With r2SCAN+rVV10, we obtain for La2 S5 Zr1 in Pnma a volume of 21.9 Å³ per atom. Experiment gives La2 S5 Zr1 (Pnma) a volume of 21.71 Å³/atom (100 K, diffraction).
With r2SCAN+rVV10, we obtain for LiAlSiTe4 in I-4 a shear modulus of 12 GPa and a Young's modulus of 30 GPa.
Calculations on C1 Cu4 Ni2 in P-3m1 with DFT-r2SCAN yield a formation energy of 0.10 eV per atom.
With DFT-PBEsol, we obtain for Ga3 Si5 Te8 Zr8 in P-4m2 a volume of 20.6 Å³ per atom.